Calculated properties

r²SCAN run on Ta2Ti4C3P3 (space group No. 15) finished: average volume per atom = 12.9 Å3/atom
r²SCAN run on CaPd2AsP (space group I4mm) finished: average volume per atom = 17.8 Å3/atom
r²SCAN+rVV10 run on CsRb2Bi2Br9 (space group P-3m1) finished: average volume per atom = 37.2 Å3/atom
r²SCAN+U+rVV10 run on Ti7Br16 (space group P21/c) finished: average volume per atom = 27.4 Å3/atom [observed: Ti7Br16 (Pnnm): volume = 25.48 Å³/atom (diffraction)]
r²SCAN run on Sc5Ga2Te (space group I4/mcm) finished: average volume per atom = 21.5 Å3/atom
r²SCAN run on MnAm6Si2S14 (space group P3) finished: average volume per atom = 21.9 Å3/atom
r²SCAN run on Co3LaSiB (space group No. 191) finished: average volume per atom = 12.7 Å3/atom
r²SCAN+rVV10 run on InMgNaBr6 (space group No. 163) finished: average volume per atom = 28.6 Å3/atom
r²SCAN run on IrRhZrY (space group No. 99) finished: average volume per atom = 19.0 Å3/atom
r²SCAN run on Al5Mg7Ba (space group No. 44) finished: average volume per atom = 21.9 Å3/atom
r²SCAN run on SnIn4Mg (space group No. 15) finished: average volume per atom = 25.6 Å3/atom
r²SCAN run on MgSc3O (space group No. 8) finished: average volume per atom = 20.0 Å3/atom
r²SCAN+rVV10 run on MgCu2Te3 (space group No. 11) finished: average volume per atom = 24.7 Å3/atom
r²SCAN run on Cu6Sc2La (space group No. 191) finished: average volume per atom = 17.1 Å3/atom
r²SCAN+rVV10 run on CaNaAs (space group No. 216) finished: average volume per atom = 27.3 Å3/atom
r²SCAN run on CsCl-type Mg0.5Hg0.5 finished: average volume per atom = 20.5 Å3/atom [observed: volume = 20.35 Å³/atom (diffraction)]